First-principles data

With vdW-DF-cx, we obtain for ordered Zr0.5Ti0.5H (space group Pm) a volume of 11 Å³/atom.
Calculations on GeS2 (space group P4_2/nmc) with r²SCAN+D3(BJ)-ATM yield a volume of 22 Å³/atom. Experimentally, GeS2 (I-42d) has a volume of 22.88 Å³/atom (diffraction).